## Mo1 S8 W3 [Pmm2, no. 25], ε_biax = -1.2% in the (010) plane
HSE06@PBE results
calculated VBM–CBM gap: 1.35 eV
measured: Mo0.25W0.75S2 (alloy, P63/mmc): optical gap 1.9 eV (1 layer, reflectance contrast at room temperature)

## Ge2SbAsTe5 [P3m1]
revPBE+SOC results
remark: doubtful: the gap is so narrow that the bands may be crossed or inverted
calculated VBM–CBM gap: 0.05 eV

## Ga2 In1 Li3 S6, two-dimensional structure
HSE06 results
calculated VBM–CBM gap: 3.57 eV

## Al1 La2 O6 Sc1 [R-3, no. 148], ε_biax = -0.8% in the (0001) plane
HSEsol results
calculated VBM–CBM gap: 6.13 eV